DFT results

| Formula | Symmetry | System | Functional | Remark | Result | measured |
|---|---|---|---|---|---|---|
| HgAs₂ | P4₃2₁2, no. 96 | - | r2SCAN | - | shear modulus 14 GPa; Young's modulus 34 GPa | - |
| Au₂FeCoO₄ | P2/m, no. 10 | temperature: 300 | Boltzmann equation in the hybrid HSE06 | - | mean width of the phonons, as a share of their frequency, at 300 K by the Boltzmann equation in HSE06 0.99 %; share of the lattice thermal conductivity that is tunnelling between modes at 300 K by the Boltzmann equation in HSE06 0.64 % | - |
| NbSiTe | P4/nmm, no. 129 | - | r2SCAN+rVV10 | - | shear modulus 36 GPa; Young's modulus 90 GPa | - |
| PtHg | P4/mmm | - | PBEsol | - | volume 17.2 Å³/atom | volume 16.88 Å³/atom (diffraction) |
| Zn₁₅Mg₂Ca₂ | R3̄m, no. 166 | spin-orbit: if heavy | r2SCAN | - | phonon-limited resistivity at 300 K along the best direction in r2SCAN, with any correction for spin-orbit coupling 16.37 μΩ cm; ratio of the highest to the lowest resistivity by direction in r2SCAN, with any correction for spin-orbit coupling 1.14; phonon-limited resistivity at 77 K by Ziman's formula in r2SCAN, with any correction for spin-orbit coupling 3.01 μΩ cm; rise of the phonon-limited resistivity with temperature at 300 K in r2SCAN, with any correction for spin-orbit coupling 0.355 % per K; Drude lifetime of the electrons at 300 K in r2SCAN, with any correction for spin-orbit coupling 10.3 fs; plasma energy in r2SCAN, with any correction for spin-orbit coupling 5.27 eV | - |
| VTiO₃ | Pna2₁, no. 33 | - | r2SCAN+U | - | largest atomic moment 2.10 μB; magnetisation 0.00 T; lead of parallel spins over the best other order -115 meV per magnetic atom | - |
| Bi₃S₄Cl | R3m, no. 160 | - | r2SCAN | without LO-TO splitting | top optical phonon 266 cm-1 | - |
| Ba2LaAs2I | P-3m1 | (01-12) surface | r2SCAN | - | surface energy 0.38 J/m2 | - |
| Be₅Cu₅Pd₂ | P3̄m1, no. 164 | - | r2SCAN | - | width of the hyperbolic range of photon energy 0.00 eV; chroma C* 16; lightness L* 91; redness a* 3; yellowness b* 16; least plasma energy over polarisations 7.85 eV | - |
| Ca2YNi | Cmcm | - | r2SCAN | - | root-mean-square Fermi velocity 3.50 10⁵ m/s; plasma frequency along a 2.94 eV; plasma frequency along b 2.42 eV; plasma frequency along c 3.05 eV | - |
| Co₂P | Fm3̄m, no. 225 | - | r2SCAN | - | net moment 0.00 μB/atom | - |
| calcite CaCO₃ | R3̄c, no. 167 | - | r2SCAN | - | volume 12.3 Å³/atom | volume 12.25 Å³/atom (297 K, diffraction) |
| ScTi4C4O | I4/m | - | r2SCAN | - | energy of formation -1.42 eV/atom | - |
| Li2Si(CN2)3 | R-3c | - | r2SCANh | - | electronic permittivity 3.55; lowest optical vibration at Γ 97 cm⁻¹; highest vibration at Γ, with the longitudinal shift 2346 cm⁻¹ | - |
| Ca2YCu2Si2S | P63/mmc | - | r2SCAN | - | net moment 0.00 μB/atom | - |
| Ru₂CsP₂ | I4/mmm, no. 139 | - | r2SCAN | - | net moment 0.00 μB/atom | - |
| AuPd₃La₃PbO₁₀ | Pm, no. 6 | - | r2SCAN | - | density 8.29 g/cm³; energy above competing phases 32 meV/atom; cohesive energy 5.22 eV/atom | - |
| Rh₂ScTmTe₂ | I4̄2d, no. 122 | - | r2SCAN+rVV10 | - | bulk modulus 121 GPa | - |
| Ba2Ca2Zn3As3F5 | P4/nmm | - | r2SCAN | - | volume 18.7 Å³/atom | - |
| Zn₂SiSe₄ | P4̄2m, no. 111 | - | r2SCAN+rVV10 | - | net moment 0.00 μB/atom | - |
| Al₃ScO₆ | R3, no. 146 | - | HSE06 | - | theoretical least direct gap 7.21 eV | - |
| SnGe₃O₈ | Cmmm, no. 65 | - | r2SCAN | - | bulk modulus 237 GPa | - |
| In2GeS | Pna21 | (120) surface | r2SCAN | - | surface energy 0.48 J/m2 | - |
| Nb₂HfS₉ | P2₁/m, no. 11 | - | rVV10 | - | energy of formation -0.94 eV/atom | - |